First-principles data

Ba2Sr3Pd (Immm), -2.4% biaxial strain in the (001) plane | PBEsol | volume 46 Å³/atom
COY (C2/m) | HSE06 | volume 14 Å³/atom
Mg2Al2Se3Te2 (P-3m1) | HSE06+D3 | volume 26 Å³/atom
ZnTe (F-43m) | LDA | volume 27 Å³/atom; vs observed: volume 28.22 Å³/atom (diffraction)
2H delafossite silver aluminum oxide | CHGNet 0.3.0 (machine-learned potential) | volume 11 Å³/atom; vs observed: volume 11.09 Å³/atom (diffraction)
anticotunnite lithia, under biaxial strain of +1.2% in the (001) plane | PBEsol | volume 8 Å³/atom; vs observed: unstrained Li2O (Fm-3m): volume 8.19 Å³/atom (diffraction)
CaInMg (P4/nmm), at 2 GPa | rMS-RPBEl | volume 28 Å³/atom
Br5Cl7Cs4Sn4 (Pm) | rev-vdW-DF2 | volume 35 Å³/atom
La2TeH4 (R-3m) | PBEsol | volume 16 Å³/atom
Si3Sn (C2/m) | LDA | volume 22 Å³/atom
MoRuV2 (P4/mmm) | PBEsol | volume 13 Å³/atom
Lu3AuO6 (P-1) | r²SCAN | volume 13 Å³/atom